Simulation summary

Compound & Space group & System & Method & Remark & Result & experiment \\
\hline
Hf2TaS5Te & P3m1 & Se substituting for S (site 4 of 5), 1 in 20 & rev-vdW-DF2 & - & density of states within about 0.4 eV of the Fermi level 0.333 states/eV per atom & - \\
α′-Ag$_{3}$In & - & Gd substitutional on Ag (GdAg), 1 in 24 & PBEsol & - & density of states within about 0.4 eV of the Fermi level 0.364 states/eV per atom; spin polarisation near the Fermi level -12.04 %; net spin moment of the cell 7.227 μB; largest spin moment on one atom 7.035 μB & - \\
CaZn$_{4}$Ge$_{3}$ & P4/mmm & - & BEEF-vdW & - & density of states within about 0.4 eV of the Fermi level 0.201 states/eV per atom & - \\
UIr$_{2}$Si$_{2}$ & I4/mmm & - & MS-B86bl & - & density of states within about 0.4 eV of the Fermi level 0.975 states/eV per atom; largest spin moment on one atom 1.825 μB & UIr2Si2 (P4/nmm): ordered moment 0.1 μB (for U, neutron diffraction) \\
Mg$_{7}$CuO$_{8}$ & P4/mmm & - & r²SCAN & doubtful: a missing or small moment may come from starting with too little spin, or none & density of states within about 0.4 eV of the Fermi level 0.140 states/eV per atom & - \\
MnPSe$_{4}$ & C2/m & - & rVV10 & - & density of states within about 0.4 eV of the Fermi level 0.350 states/eV per atom; spin polarisation near the Fermi level -11.69 %; largest spin moment on one atom 2.582 μB & - \\
La3AlO & Cmcm & Y substituting for La (15-fold site), 1 in 18 & r²SCAN+rVV10 & - & density of states within about 0.4 eV of the Fermi level 0.763 states/eV per atom & - \\
UReB$_{3}$ & P6$_{3}$/mmc & Sr substitutional on U (SrU), 1 in 6 & HISS & - & density of states within about 0.4 eV of the Fermi level 0.194 states/eV per atom & - \\
Ti$_{2}$WCr$_{3}$ & P4/mmm & - & r²SCAN & - & density of states within about 0.4 eV of the Fermi level 0.902 states/eV per atom; spin polarisation near the Fermi level -67.55 %; shear modulus (Hill average) 66.83 GPa; Young's modulus (Hill average) 175.3 GPa; elastic constant C11 290.3 GPa; elastic constant C12 99.92 GPa & - \\
Sc2TiN3 & I4/mmm & B substituting for N (next to 5 Sc and 1 Ti), 1 in 15 & HISS & - & density of states within about 0.4 eV of the Fermi level 0.116 states/eV per atom & - \\
HfZr$_{4}$Se$_{7}$Te$_{3}$ & P3m1 & P substitutional on Se (PSe) (site 7 of 7), 1 in 21 & r²SCAN+D3(BJ) & - & density of states within about 0.4 eV of the Fermi level 0.197 states/eV per atom & - \\
Mn2NiPd9Ga2 & Cm & far pair & r²SCAN & - & density of states within about 0.4 eV of the Fermi level 0.572 states/eV per atom; spin polarisation near the Fermi level -28.31 %; net spin moment of the cell 19.25 μB; largest spin moment on one atom 4.246 μB & - \\